Calculated properties

DFT (PBE) predicts that a zirconium atom occupying a titanium lattice site (ZrTi) in AlCuTi2 (space group Cmmm) (25% Zr) has a density of states within about 0.4 eV of the Fermi level of 0.915 states/eV per atom. DFT (r2SCAN) gives the (010) surface of CoNiGe2 (space group Pmc21) (11.7 Å film) a work function of 4.4 eV. DFT (PBEsol) gives AlBAs2 (space group P-4m2) a lattice constant a of 3.651 Å and a lattice constant c of 16.14 Å. DFT (r2SCAN) gives Cl substituting for Se (next to 4 Pb and 2 Sn) in PbSn4Se5 (space group I4/mmm) (20% Cl) a lattice constant a of 4.295 Å, a lattice constant c of 30.54 Å, a mean distance from the doped site to its 6 nearest neighbours of 3.110 Å and a change in volume per atom of 1.726 %. LAK gives a magnesium atom occupying a gallium lattice site (MgGa) (site 2 of 2) in Al3Ga2InN6 (space group P1) (1 in 4) (remark: doubtful: it includes the strain energy of another functional's geometry) a substitution energy of 1.4 eV. DFT (LDA) gives a (110)-oriented surface of LaSO (space group Cmce) (5.4 Å film) an electron affinity of 2.1 eV. DFT (PBEsol) gives a (010)-oriented surface of NiPtTi2Si2 (space group P21/m) (3.7 Å film) a mean distance to the nearest neighbour of 2.390 Å, a distance between the film's outermost nuclei of 2.426 Å and a shortest distance between two atoms of 2.272 Å. HSE06@PBE predicts that the (100) surface of beta-Ga2O3 (space group C2/m) (18.2 Å film) has an electron affinity of 4.7 eV. In the lab, the (100) surface of Ga2O3 (C2/m) shows an electron affinity of 4 eV (single crystal, (100) face, photoemission spectroscopy). rev-vdW-DF2 gives a neutral Ta vacancy in CrTaSe4 (space group P-6m2) (24-atom cell) (remark: doubtful) a mean outward shift of the defect site's first shell of neighbours of 0.007 Å and a largest shift of a host atom of 0.087 Å. DFT (PBEsol) predicts that rutile GeO2 has a calculated widest gap near the Fermi level of 1.561 eV and a calculated gap between filled and empty levels of 1.561 eV. As measured, it has a band gap of 4.68 eV (rutile). DFT (LDA) gives a neutral oxygen vacancy (VO) (site 2 of 4) in MoTiBi2O8 (space group C2) (24-atom cell, from the pure elements) (remark: doubtful: it includes the strain energy of another functional's geometry) a formation energy of 4.2 eV. DFT (PBEsol) gives a neutral titanium vacancy (VTi) (site 4 of 5) in IrTi5Hf2Si8 (space group Pm) (32-atom cell) a density of states within about 0.4 eV of the Fermi level of 0.449 states/eV per atom. PBE0 predicts that Al5InP6 (space group P3m1) has a calculated widest gap near the Fermi level of 2.453 eV and a calculated gap between filled and empty levels of 2.453 eV. PBE+D3(BJ) predicts that a (110)-oriented surface of antifluorite Li2Se (17.0 Å film) has a surface energy of 0.7 J/m². PBE+D3(BJ) gives a neutral indium-on-arsenic antisite (InAs) (site 1 of 3) in In4PAs3 (space group P3m1) (32-atom cell, from the pure elements) (remark: doubtful: it includes the strain energy of another functional's geometry) a formation energy of 1.8 eV. DFT (PBE) gives a neutral palladium vacancy (VPd) in PdPt2IrSi4 (space group Pm) (under +2% of biaxial strain in the (001) plane (on the ordered crystal's own axes), 32-atom cell) a mean outward shift of the defect site's first shell of neighbours of -0.084 Å and a largest shift of a host atom of 0.187 Å. DFT (PBEsol) predicts that an isolated sheet of InSbSe2Te (remark: doubtful) has an electron affinity of 5.0 eV. revPBE+D3 predicts that a (11-20)-oriented surface of CdMgS2 (space group P3m1) (8.2 Å film) has an ionization potential of 6.4 eV. DFT (PBEsol) gives a fluorine atom occupying a nitrogen lattice site (FN) (next to 1 Nb and 5 Zr) in NbZr3N4 (space group Cmmm) (1 in 16) a lattice constant a of 6.390 Å, a lattice constant b of 9.073 Å, a lattice constant c of 3.195 Å, a mean distance from the doped site to its 6 nearest neighbours of 2.428 Å and a change in volume per atom of 1.160 %. DFT (PBEsol) predicts that the (001) surface of RuO2 (space group P42/mnm) (4.6 Å film) has a density of states within about 0.2 eV of the Fermi level of 0.693 states/eV per atom. DFT (LDA) predicts that an isolated sheet of HfSe2 has an electron affinity of 5.3 eV. DFT (PBEsol) predicts that Ta2ScYO8 (space group P2) (remark: doubtful) has a mean electron effective mass of 1.72 electron masses. DFT (PBE) predicts that a (010)-oriented surface of Zr3HfO8 (space group Immm) (10.4 Å film) has an electron affinity of 4.3 eV. DFT (PBE) predicts that BiSb (space group R3m) has a volume of 34 Å³ per atom.